DFT results

Na2BeGeP2 (P3m1) by DFT-r2SCAN → theoretical density 2.695 g/cm^3, average distance from each atom to its closest neighbor 2.507 Å, a 3.653 Å, cell parameter along the c axis 10.11 Å, average P-site bond length (3 nearest neighbors) 2.259 Å
AuGa2PSe2 (I-4m2) by TASK → calculated lowest direct band-gap energy E_dir 0.601 eV
HfMn2Ni9 (P4/mmm), uniaxial strain ∥ [100]: +0.75% by PET-OMat-S (machine-learned potential) → elastic strain energy 0.297 meV per atom, uniaxial stress σ (positive in tension) 1.108 GPa
YVIr2Sb2 (Pmn21) by DFT-HSE06 → average volume per atom 20 A^3/atom
MgIr8 (I4/mmm) by DFT-r2SCAN → theoretical density 19.95 g/cm^3, average distance from each atom to its closest neighbor 2.675 Å, a 8.199 Å, cell parameter along the c axis 3.868 Å, average Ir-site bond length (12 nearest neighbors) 2.731 Å
HfZrAg (I4mm) by RPA@r2SCAN → energy per atom referenced to the P4/nmm structure -9.28 meV per atom
Mo3Au2 (I4/mmm), on the lattice of Nb3Au2 by PET-MAD-S 1.6 (machine-learned potential) → compression modulus 126 GPa
Pt3In (I4/mmm) by r2SCAN+SOC → average volume per atom 16 A^3/atom; vs experiment: Pt3In (Pm-3m): volume 15.86 Å³/atom (diffraction)
CuNbO3 (C2/m), uniaxial strain ∥ [001]: +1% by PET-MAD-S 1.6 (machine-learned potential) → average volume per atom 14 A^3/atom; vs experiment: unstrained CuNbO3 (C2/m): volume 13.54 Å³/atom (diffraction)
IrPt4Ni3 (I4/mmm) by DFT-PBEsol → C13 212.3 GPa, C33 356.0 GPa, C44 141.5 GPa, maximum spin magnetic moment on a single atom 0.496 μB, VRH Poisson's ratio 0.317, polycrystalline longitudinal elastic wave velocity vl 4.825 km/s
Li2SrGeSe4 (I-42m), at p = 1 GPa by DFT-r2SCAN → average volume per atom 24 A^3/atom
Hf2NbAl (Cmcm), uniaxial strain ∥ [001]: -1% by DFT-PBEsol → near-Fermi-level density of states (DOS, window half-width ≈ 0.2 eV) 0.800 states/eV per atom, elastic strain energy 0.922 meV per atom, uniaxial stress σ (positive in tension) -1.581 GPa